Ta3Tl in P4/mmm, at 4.5 GPa
functional: GGA-PBEsol
remark: without LO-TO splitting
highest zone-center phonon frequency: 189 cm⁻¹

Nb3W2Mo4 in P-3m1
functional: GGA-PBEsol
remark: without LO-TO splitting
highest zone-center phonon frequency: 258 cm⁻¹

Ga4AlP4Sb in Imm2, -1% biaxial strain in the (001) plane
functional: GGA-PBEsol
remark: without LO-TO splitting
highest zone-center phonon frequency: 440 cm⁻¹

Cu2GeCl6 in R-3, cell parameters taken from Cu2SnCl6
functional: PET-OMat-S+D3(BJ) (machine-learned potential)
remark: without LO-TO splitting
highest zone-center phonon frequency: 280 cm⁻¹

Ba2ZrTiO6 in Fm-3m
functional: GGA-PBEsol
remark: without LO-TO splitting
highest zone-center phonon frequency: 779 cm⁻¹

SrSn2Br5Cl in Cm
functional: PET-OMAD-S (machine-learned potential)
remark: without LO-TO splitting
highest zone-center phonon frequency: 172 cm⁻¹

SrO2 in Cmcm
functional: PET-OMat-S (machine-learned potential)
remark: without LO-TO splitting
highest zone-center phonon frequency: 862 cm⁻¹
experiment: SrO2 (I4/mmm): highest zone-centre phonon 865 cm⁻¹ (powder, Raman)

NbRuIr in P63/mmc
functional: MACE-MPA-0 (machine-learned potential)
remark: without LO-TO splitting
highest zone-center phonon frequency: 207 cm⁻¹